Simulation summary

trigonal PdAuCuSn₂(112̄0) (No. 156) (4.4-Å-thick slab) was studied in r2SCAN meta-GGA, where its surface energy equals 0.65 J/m².
cubic VCrIrSi(1 1 0) (No. 216) (6.2-Å-thick slab) was studied in r2SCAN meta-GGA (remark: doubtful: it includes the strain energy of another functional's geometry), where its surface energy equals 1.98 J/m².
Within MACE-MPA-0 (machine-learned potential), trigonal SrNb₂O₆ (No. 162) is found to have a bulk modulus of 95 GPa.
Within r2SCAN meta-GGA, hexagonal Ca₃Sn (No. 176) is found to have a formation energy of -0.53 eV per atom.
Within HISS, monoclinic BeZnS₂(0 1 0) (No. 8) (7.2-Å-thick slab) (remark: doubtful: it includes the strain energy of another functional's geometry) is found to have a surface energy of 0.54 J/m².
A bromine-for-selenium substitution (Br_{Se}) (site 1 of 4) in trigonal HfSeTe (No. 156) (1/16 substitution) was studied in HSE06+D3(BJ), where its density of states within about 0.4 eV of the Fermi level equals 0.192 states/eV per atom.
Within r2SCAN+rVV10, Bi substituting for Te (site 4 of 4) in HfSnTe4 (Cmc21) (1 in 24) (remark: doubtful: it includes the strain energy of another functional's geometry) is found to have a substitution energy of 0.94 eV.
Within r2SCAN meta-GGA, a germanium-for-phosphorus substitution (Ge_{P}) in wurtzite InP (No. 186) (1/18 substitution) is found to have a calculated widest gap near the Fermi level of 0.880 eV and a calculated gap between filled and empty levels of 0.000 eV. Experimentally, InP (P63mc) has a band gap of 1.42 eV (nanostructure, 300 K, photoluminescence).
A calcium-for-scandium substitution (Ca_{Sc}) in orthorhombic ordered Sc₀.₅In₀.₂₅Al₀.₂₅N (No. 65) (1/8 substitution) was studied in DFT (PBEsol), where its substitution energy equals 3.49 eV.
Within r2SCAN+SOC, Mo substituting for Rh in L12 TaRh3 (Pm-3m) (1 in 24) is found to have a substitution energy of 1.24 eV.
Within DFT (PBEsol), monoclinic MnFeS₃(0 1 0) (No. 11) (11.3-Å-thick slab) (remark: doubtful) is found to have a surface energy of 0.69 J/m².
Within HSE06 hybrid DFT, a neutral Ga vacancy (next to 3 Ag and 9 Ga) in AgGa3Al (P63mc) (40-atom cell, from the pure elements) (remark: doubtful: it includes the strain energy of another functional's geometry) is found to have a formation energy of 0.36 eV.